Cs2Zn5(HPO4)6·4H2O (P-1); r2SCAN+rVV10; hull distance 4 meV atom⁻¹; cohesive energy 4.45 eV per atom; calculated density 3.16 g/cm3
AgCl$_{6}$PuRb$_{2}$ (I4/m); r2SCAN+U; nearest-neighbour Ag–Cl distance 2.71 angstrom; nearest-neighbour Pu–Cl distance 2.71 angstrom; nearest-neighbour Rb–Cl distance 3.38 angstrom
Dy9Sb5O5 (P4/n); r²SCAN; volume-specific absorption cross-section σ$_{abs}$/V of a small sphere in H₂O (400–700 nm) 9.4 μm²/μm³; volume-specific absorption cross-section σ$_{abs}$/V of a small sphere in H₂O (700–1350 nm) 7.5 μm²/μm³
FeAsSe (P21/c); HSE06; calculated min. direct gap 1.30 eV; calculated energy gap including spin-orbit interaction 1.14 eV [experimental value: band gap = 0.6 eV (Arrhenius slope of resistivity)]
sodium indium neptunium sulfide NaInNpS4 (Imma), neptunium-237 Mössbauer spectra; r2SCAN+rVV10; Np isomer shift relative to NpAl$_{2}$ -3 mm/s
La$_{7}$NiRh$_{4}$ (Cm); r²SCAN; ρλ product along the least favorable axis 30.1 ×10⁻¹⁶ Ω m²
ThCo2Ge2 (I4/mmm); r²SCAN; volume-specific absorption cross-section σ$_{abs}$/V of a small sphere in H₂O (400–700 nm) 13 μm²/μm³; volume-specific absorption cross-section σ$_{abs}$/V of a small sphere in H₂O (700–1350 nm) 8.5 μm²/μm³
CuAgSb (I4/mmm); r²SCAN; EFG V$_{zz}$ (Sb) -3.91 ×10²¹ V/m²; η of the EFG at Sb 0.00; Sb quadrupolar coupling constant C$_{Q}$ (absolute value) 51.4 MHz; highest Sb NQR frequency 15.4 MHz